Simulation summary

Formula & Space group & Functional & Effective mass of electrons [m₀] & measured \\
\hline
Ruddlesden-Popper dibarium stannate & I4/mmm & r2SCAN & 0.41 & - \\
tetragonal Cu2CdSiSe4 & I-4 & r2SCAN & 0.13 & - \\
FeIn2GaTe4 & C2 & r²SCAN+rVV10 & 1.86 & - \\
orthorhombic lanthanum mercury iodide (LaHg2I3) & Cmcm & r²SCAN+rVV10 & 2.55 & - \\
monoclinic In2ZrS4Cl2 & C2/m & r²SCAN+rVV10 & 1.66 & - \\
2H-MoSe2 & P63/mmc & r²SCAN+D4 & 0.80 & MoSe2 (1H monolayer, P63/mmc): electron mass 0.8 m_e (monolayer, temperature dependence of Shubnikov-de Haas oscillation amplitude) \\
CdSbS2Br & C2/m & r2SCAN & 0.43 & - \\
orthorhombic niobium molybdenum rhenium telluride (NbMo2ReTe8) & Pmm2 & r2SCAN & 1.74 & - \\
trigonal strontium zinc phosphide (SrZn2P2) & P-3m1 & r2SCAN & 0.34 & - \\
monoclinic rubidium scandium telluride (RbSc5Te8) & C2/m & r²SCAN+rVV10 & 0.77 & - \\
rhombohedral K2Sn2O3 & R-3m & r²SCAN+rVV10 & 0.46 & - \\
monoclinic rubidium manganese sulfide (RbMnS2) & C2/c & r²SCAN+rVV10 & 2.00 & - \\
tetragonal thorium oxide selenide & P4/nmm & r2SCAN & 0.50 & - \\
BiAsO4 & P4/nbm & r2SCAN & 0.44 & - \\
orthorhombic strontium magnesium hydride (SrMgH4) & Cmc2_1 & r²SCAN+rVV10 & 0.91 & - \\
YGeTe3 & R-3 & r²SCAN+D4 & 0.62 & - \\